DFT results

* CuGaZn (P4/nmm, tetragonal), in the CuGaAl lattice: r²SCAN ρ(300 K) 6.6 μΩ cm
* In4AlSb5 (I-4): DFT-LDA ΔE_f -0.10 eV per atom
* HgSe (P3221): GGA-PBEsol average volume per atom 25.3 Å3/atom; vs experimental value: HgSe (F-43m): volume = 27.98 Å³/atom (diffraction)
* ZrNiAuAl (P-6m2): SevenNet-0 (machine-learned potential) arithmetic mean of the Voigt and Reuss shear moduli 31.57 GPa, Hill-averaged Young's modulus 88.35 GPa, elastic tensor component C11 185.8 GPa, elastic tensor component C12 133.9 GPa, elastic tensor component C13 116.5 GPa, elastic tensor component C33 207.1 GPa